Within rev-vdW-DF2, ordered W$_{0.5}$Mo$_{0.5}$SeS (P-6m2) is found to have a calculated maximum bandgap in the neighbourhood of the Fermi energy of 0.903 eV and a calculated occupied-unoccupied gap of 0.903 eV. Experiment gives W0.5Mo0.5SeS (alloy, P63/mmc) an optical gap of 1.74 eV (nanostructure, UV-Vis absorbance).

corundum-type indium oxide (0001) (film 4.9 angstroms in thickness) was studied in GGA-PBE, where its IP equals 5.63 eV. As measured, In2O3 (Ia-3) has an ionisation energy of 8.15 eV.

Within vdW-DF2, Ni3Zn3Ge2 (Pmm2) is found to have a N(E) within ~0.4 eV of E$_F$ of 0.423 states/eV per atom.

Within r²SCAN, wurtzite germanium carbide is found to have a calculated maximum bandgap in the neighbourhood of the Fermi energy of 2.700 eV and a calculated occupied-unoccupied gap of 2.700 eV.

A freestanding sheet of BiSbSe$_2$Te (C2/m) (1-layer-thick film) was studied in PBE+D3(BJ), where its electron effective mass equals 0.10 m0.

Tc (Fm-3m) was studied in rSCAN, where its N(E) within ~0.4 eV of E$_F$ equals 1.026 states/eV per atom, its direction-averaged Drude plasma frequency equals 10.70 eV and its mean ρ$_0$ × λ over crystal directions equals 3.485 10⁻¹⁶ Ω m².

Within HSEsol, a freestanding sheet of indium monosulfide (P-6m2) (1-layer-thick film) is found to have a calculated minimum direct energy gap of 2.836 eV. In the lab, bulk InS (Pnnm) shows a smallest direct gap of 2.44 eV (single crystal, 300 K, optical measurements).

Within MACE-MPA-0 (machine-learned potential), LaOBiTe$_2$ (P4/nmm) is found to have an E$_{form}$ of -1.64 eV/atom.

Within GGA-PBE, AlSc$_2$N$_3$ (001) (Immm) (film 18.5 angstroms in thickness) is found to have a mean NN distance of 2.109 angstrom, a separation of the film's two opposite outermost atomic planes of 16.71 angstrom and a closest atom–atom distance of 1.975 angstrom.

Within GGA-PBE, CoAuSi$_2$ (010) (Pmn2$_1$) (film 5.5 angstroms in thickness) is found to have a work function of 4.99 eV.

Y$_2$Sc$_4$In$_2$CN$_7$ (I-42m) (middle impurity pair) was studied in GGA-PBE, where its minimum C–C separation equals 4.438 angstrom.

ruthenium (10-10) (film 4.6 angstroms in thickness) was studied in DFT-LDA, where its mean NN distance equals 2.550 angstrom, its separation of the film's two opposite outermost atomic planes equals 2.805 angstrom and its closest atom–atom distance equals 2.550 angstrom.

Within GGA-PBEsol, TiRuRhAl (P4mm) (remark: doubtful: differences from other cells or methods may come from unequal k-meshes, smearings or other settings) is found to have a G$_{VRH}$ of 108.4 GPa, an aggregate Young's modulus Y (VRH) of 279.4 GPa, an elastic stiffness constant C$_{11}$ of 349.5 GPa, an elastic stiffness constant C$_{12}$ of 176.4 GPa, an elastic stiffness constant C$_{13}$ of 134.0 GPa and an elastic stiffness constant C$_{33}$ of 401.3 GPa.

TaWN$_2$ (P-6) was studied in rVV10 (remark: doubtful: the average over energy may be far from the value at the Fermi level itself, and can even change the other way), where its N(E) within ~0.4 eV of E$_F$ equals 0.449 states/eV per atom.

TiNbSi2 (Immm) was studied in GGA-PBE, where its N(E) within ~0.4 eV of E$_F$ equals 0.520 states/eV per atom.

ordered Sc$_{0.5}$Al$_{0.25}$In$_{0.25}$N (Pmm2) was studied in DFT-LDA, where its E$_{form}$ equals -1.45 eV/atom.